Calculated properties

SevenNet-0 (machine-learned potential) run on V₂GaC (space group P6₃/mmc), -1.5% (0001) biaxial strain (remark: without LO-TO splitting) finished: maximum zone-center phonon frequency (no LO-TO splitting) = 523 cm⁻¹
BEEF-vdW run on Ga₂AlAs₃ (space group I4̄m2), P = 0.5 GPa finished: calculated VBM–CBM gap = 0.63 eV
DFT-r2SCAN run on CsK2ScP2O8 (space group P-3m1), +1.2% uniaxial strain along [11-20] finished: mean atomic volume = 14.8 Å3/atom; vs experiment: unstrained CsK2ScP2O8 (P-3m1): volume 14.72 Å³/atom (293 K, diffraction)
BLYP run on SrSn2Te3 (space group P-3m1) finished: mean atomic volume = 37.4 Å3/atom
MS-B86bl run on HfZr₃Ag₂ (space group P4mm) finished: mean atomic volume = 21.0 Å3/atom
DFT-PBEsol run on RbNiSe₂ (space group I4̄m2) finished: bulk modulus B = 35 GPa
vdW-DF2 run on RbCsMgBrCl3 (space group I4mm) finished: mean atomic volume = 32.9 Å3/atom
DFT-HSE06 run on Li2InAlSe2S2 (space group C2) finished: calculated VBM–CBM gap = 3.57 eV